crystal, symmetry, case, observed, theory, remark, result
ferrous selenide, Cmme, -, -, HSE06, -, largest local magnetic moment (spin contribution) 3.066 Bohr magnetons
GdNi₃Al₉, R32, -, -, PBE+U, -, largest local magnetic moment (spin contribution) 6.930 Bohr magnetons
CoZnO₂, P3m1, +0.75% isotropic strain within the (0001) plane, -, LDA+U, not the ground state, largest local magnetic moment (spin contribution) 2.728 Bohr magnetons
MnZnSe2, R3m, -, -, PBEsol, not the ground state, largest local magnetic moment (spin contribution) 4.306 Bohr magnetons
Ba₂MnMoO₆, Fm3̄m, +3% isotropic strain within the (001) plane, "unstrained Ba2MnMoO6 (cubic rock-salt-ordered double perovskite, Fm-3m): ordered moment = 4.04 μB (powder, for Mn, neutron diffraction)", HSE06, -, largest local magnetic moment (spin contribution) 4.469 Bohr magnetons
CsRb₂MnF₇, P4/mbm, -, -, r2SCAN, -, largest local magnetic moment (spin contribution) 2.820 Bohr magnetons
Ge₂MnS₄, -, 2D sheet, -, PBEsol, -, largest local magnetic moment (spin contribution) 3.032 Bohr magnetons
Sr₃CoIrO₆, C2/c, -, "Sr3CoIrO6 (R-3c): ordered moment = 3.6 μB (for Co, 4 K, neutron powder diffraction)", r2SCAN, -, largest local magnetic moment (spin contribution) 2.710 Bohr magnetons
vanadium(IV) telluride, -, 2D sheet, -, PBE, -, largest local magnetic moment (spin contribution) 0.928 Bohr magnetons
Li₅Ni₂Fe₅O₁₂, C2, -, -, r2SCAN, -, largest local magnetic moment (spin contribution) 4.080 Bohr magnetons
Ni3TeO6, R3, -2% biaxial strain in the (0001) plane, "unstrained Ni3TeO6 (R3): ordered moment = 2.03 μB (for Ni, neutron powder diffraction)", SCAN, -, largest local magnetic moment (spin contribution) 1.671 Bohr magnetons
Ca₂FeB₂O₆, P2₁/c, -, -, r2SCAN, -, largest local magnetic moment (spin contribution) 3.640 Bohr magnetons
RbFeAs₃O₉, P6̄c2, -, -, r2SCAN, -, largest local magnetic moment (spin contribution) 3.720 Bohr magnetons
PbVO3, P4mm, spins alternating (100) planes, -, PBEsol, -, largest local magnetic moment (spin contribution) 0.622 Bohr magnetons; energy relative to the solution obtained from ferromagnetic initial spins -0.15 meV per V atom
chromium mononitride, I4/mmm, under +0.75% shear between [110] and [001], "unstrained CrN (orthorhombic antiferromagnetic, Pnma): ordered moment = 2.36 μB (for Cr, neutron diffraction)", LDA, -, largest local magnetic moment (spin contribution) 1.919 Bohr magnetons
MnBi₂Te₄, R3̄m, -, "ordered moment = 4.04 μB (for Mn, 10 K, neutron powder diffraction)", LDA (VWN)+U, -, largest local magnetic moment (spin contribution) 4.523 Bohr magnetons
CdV3O7, R-3, -, -, PBE+U, -, largest local magnetic moment (spin contribution) 1.000 Bohr magnetons
H4NiO2BrCl, Cm, -, -, HSE06, -, largest local magnetic moment (spin contribution) 1.687 Bohr magnetons
BiRuLa₂O₆, R3, at 10 gigapascals, -, HSE06, -, largest local magnetic moment (spin contribution) 0.803 Bohr magnetons
YVGe₃, Cmmm, -, -, PBE, -, largest local magnetic moment (spin contribution) 1.050 Bohr magnetons
K₃NaFeCl₆, R3̄m, -, -, LDA, -, largest local magnetic moment (spin contribution) 3.358 Bohr magnetons
LiAgMn2O4, P2/m, spins alternating (001) planes, -, PBE, -, largest local magnetic moment (spin contribution) 3.499 Bohr magnetons; energy relative to the FM-initialized state -69.57 meV per Mn atom
GdGa3O6, Cm, on the lattice of InGa3O6, -, HSEsol, -, largest local magnetic moment (spin contribution) 6.758 Bohr magnetons
CdCo₂SnO₆, R3, keeping the CdTi₂SnO₆ lattice, -, PBEsol, -, largest local magnetic moment (spin contribution) 2.645 Bohr magnetons
manganese(IV) oxide, P4₂nm, at 12 gigapascals, "MnO2 (rutile, P42/mnm) at ambient pressure: ordered moment = 2.34 μB (for Mn, neutron scattering)", HSE06, -, largest local magnetic moment (spin contribution) 2.485 Bohr magnetons
Mn₅FeSn₂, Amm2, at 15 gigapascals, -, r2SCAN, -, largest local magnetic moment (spin contribution) 1.980 Bohr magnetons
NiZnTi2O6, R3, -3% uniaxial strain along [1-100], -, PBE+U, -, largest local magnetic moment (spin contribution) 1.782 Bohr magnetons
double perovskite Ba₂NiMoO₆, -, at 4.5 gigapascals, "Ba2NiMoO6 (Fm-3m): ordered moment = 2.04 μB (for Ni, by neutron diffraction, on a powder)", PBE, -, largest local magnetic moment (spin contribution) 1.608 Bohr magnetons
ReNi₂Si, Fm3̄m, -, -, PBEsol, doubtful, largest local magnetic moment (spin contribution) 0.203 Bohr magnetons
CoFe, Cmmm, -, CoFe (Pm-3m): ordered moment = 2.9 μB (for Fe), PBEsol, -, largest local magnetic moment (spin contribution) 2.548 Bohr magnetons; total energy with respect to the CuPt structure type -63.98 meV atom⁻¹
NaMn₂O₃, R3̄m, -, -, r2SCAN, -, largest local magnetic moment (spin contribution) 4.390 Bohr magnetons
Eu₂Au₂Cd, P4/mbm, -, -, PBE+U, -, largest local magnetic moment (spin contribution) 6.750 Bohr magnetons